Calculated properties

SCAN run on LaYSbC2 [I4mm] (remark: doubtful) finished: mean density of states in a window of roughly ±0.2 eV centred on EF = 0.348 states/eV per atom
HSE run on tetragonal Mg1 O3 Zn2 [I4̄m2, no. 119], at a pressure of 6 GPa finished: computed lowest direct bandgap = 3.162 eV [expt.: Mg1 O3 Zn2 (alloy, P63mc): band gap 3.99 eV (film, optical transmission)]
HISS+SOC run on chalcopyrite zinc germanium diarsenide, at a pressure of 2 GPa finished: volume = 21.7 Å³ per atom [expt.: ZnGeAs2 (I-42d) at ambient pressure: volume 22.40 Å³/atom (diffraction)]
GGA-PBEsol run on rhombohedral Cl6 Fr1 Ru1 [R3̄, no. 148] (remark: not the ground state) finished: formation energy from the elements = -0.91 eV per atom
r²SCAN-L run on tetragonal La1 Zr3 [P4/mmm, no. 123] finished: mean density of states in a window of roughly ±0.2 eV centred on EF = 1.475 states/eV per atom, average Fermi velocity = 3.085 10⁵ m/s
PET-OMat-S (machine-learned potential) run on YMn2Ge2 [I4/mmm] finished: volume = 16.8 Å³ per atom
HSE run on rhombohedral ordered In₀.₇₅Al₀.₂₅As₀.₇₅Sb₀.₂₅ [R3m, no. 160] finished: volume = 28.6 Å³ per atom
PET-OMAD-S (machine-learned potential) run on rhombohedral ordered RbBr₀.₅I₀.₅ [R3̄m, no. 166] finished: lowest ω_opt(Γ) (< 0 if imaginary) = 54.94 cm^-1
MACE-MPA-0 (machine-learned potential) run on tetragonal Hg4 Pb1 Se4 Te1 [I4̄m2, no. 119] finished: formation energy from the elements = -0.23 eV per atom
MVS run on MnCoPtNi [Pmmm], -1.5% biaxial strain in the (001) plane finished: magnetic moment per atom = 1.70 Bohr magnetons per atom
HSE run on NiPdAu2Sn8 [I4/mmm] finished: formation energy from the elements = -0.17 eV per atom
GGA-PBEsol run on tetragonal Lu1 Sc1 Te1 [P4/nmm, no. 129] finished: lowest ω_opt(Γ) (< 0 if imaginary) = 70.79 cm^-1, phonon-limited basal-plane resistivity at 300 K = 34.15 μΩ-cm, phonon resistivity ρph parallel to c at T = 300 K = 55.65 μΩ-cm, electron-phonon coupling strength λ = 0.333, average distance an electron travels between collisions at 300 K = 4.466 nm
OFR2 run on trigonal Al2 Ru7 [P3̄m1, no. 164] finished: mean density of states in a window of roughly ±0.2 eV centred on EF = 0.921 states/eV per atom, spin polarization near the Fermi level = -12.24 %, max. atomic spin moment ms = 1.208 μ_B
HSE run on rhombohedral AISe (AgInSe₂) [R3̄m, no. 166], ε_biax = +1.5% in the (112̄0) plane, all other strains zero finished: E_strained − E_unstrained = 4.127 meV/atom, mean in-plane normal stress in the tension-positive convention = 1.844 GPa
r²SCAN run on tetragonal thallium indium telluride (TlInTe₂) [I4̄m2, no. 119] finished: volume = 35.8 Å³ per atom [expt.: TlInTe2 (I4/mcm): volume 32.38 Å³/atom (diffraction)]
HISS run on rhombohedral Al5 Ga2 P4 Sb3 [R3m, no. 160] finished: computed bandgap = 0.81 eV
LDA run on tetragonal Ga1 N2 Y1 [P4̄m2, no. 115], +1% uniaxial deformation along [100] finished: E_strained − E_unstrained = 0.554 meV/atom, longitudinal stress in uniaxial tension (+) or compression (−) = 1.403 GPa
r²SCAN+D3(BJ) run on 3R-WS2 [R3m], +1.2% biaxial strain in the (0001) plane finished: computed bandgap = 0.96 eV [expt.: unstrained WS2 (3R, R3m): optical gap 2.07 eV]
HSE run on cubic Al1 Co2 Mn1 [Fm3̄m, no. 225] (remark: doubtful; without LO-TO splitting) finished: ω_max(Γ) = 292 cm^-1
PET-OMat-S (machine-learned potential) run on monoclinic Pb3 S2 Se1 [C2/c, no. 15] finished: lowest ω_opt(Γ) (< 0 if imaginary) = 14.27 cm^-1
optB86b-vdW run on orthorhombic Ga2 Mg3 Rh1 [Immm, no. 71], +1% uniaxial deformation along [100] finished: mean density of states in a window of roughly ±0.2 eV centred on EF = 0.453 states/eV per atom
r²SCAN run on monoclinic As4 B3 In1 [Cm, no. 8] finished: volume = 16.9 Å³ per atom
HSE run on trigonal Ge3 S1 Se1 Te4 [P3m1, no. 156] finished: mean density of states in a window of roughly ±0.2 eV centred on EF = 0.546 states/eV per atom
r²SCAN run on tetragonal Ga4 Ge1 Sb2 Te1 [I4̄2m, no. 121] finished: hole effective mass (harmonic mean over directions) = 0.074 m₀
r²SCAN+D3(BJ) run on tetragonal Ag1 Ga1 Se4 Si1 [I4̄, no. 82] finished: CBM effective mass = 0.22 m₀
r²SCAN run on orthorhombic Cs1 Cu1 Se1 [Cmcm, no. 63], +2.4% uniaxial deformation along [100] finished: computed bandgap = 1.82 eV
HSE run on orthorhombic Al5 Sb3 Se3 [Pmm2, no. 25] finished: computed bandgap = 1.46 eV
r²SCAN run on Mo2Ru3Ni [P-6m2], +4.5% shear strain between [11-20] and [1-100] finished: mean density of states in a window of roughly ±0.2 eV centred on EF = 0.989 states/eV per atom, spin polarization near the Fermi level = -14.83 %, max. atomic spin moment ms = 0.636 μ_B
HSE run on InPt2Si2 [C2/m] (remark: without LO-TO splitting) finished: ω_max(Γ) = 420 cm^-1
PET-MAD-S 1.6 (machine-learned potential) run on tetragonal Ca1 Cu1 La2 [P4mm, no. 99] finished: single-crystal elastic constant C44 = 18.97 GPa, Poisson's ratio from the Hill-averaged bulk and shear moduli = 0.297, longitudinal wave velocity of the polycrystalline aggregate = 2.972 km s⁻¹, isotropic aggregate VS = 1.597 km s⁻¹, elastic-constant Debye temperature TD = 170.6 K
MACE-MPA-0 (machine-learned potential) run on rhombohedral Ir3 P4 Rh1 S4 [R3, no. 146] finished: polycrystalline shear modulus in the Voigt-Reuss-Hill approximation = 110.6 GPa, Young's modulus (Voigt–Reuss–Hill average) = 276.1 GPa, highest Γ-point phonon frequency of the simulation cell = 421.8 cm^-1, ΔH_mix relative to IrPS (P213) and RhPS (P213) = 0.161 meV/atom, Poisson's ratio from the Hill-averaged bulk and shear moduli = 0.248, longitudinal wave velocity of the polycrystalline aggregate = 6.328 km s⁻¹
SevenNet-0 (machine-learned potential) run on Ga4Al2AsSb5 [P3m1] finished: single-crystal elastic constant C44 = 16.17 GPa, Poisson's ratio from the Hill-averaged bulk and shear moduli = 0.325, Vickers hardness HV from an empirical formula = 2.694 GPa, longitudinal wave velocity of the polycrystalline aggregate = 3.775 km s⁻¹, isotropic aggregate VS = 1.921 km s⁻¹, elastic-constant Debye temperature TD = 208.4 K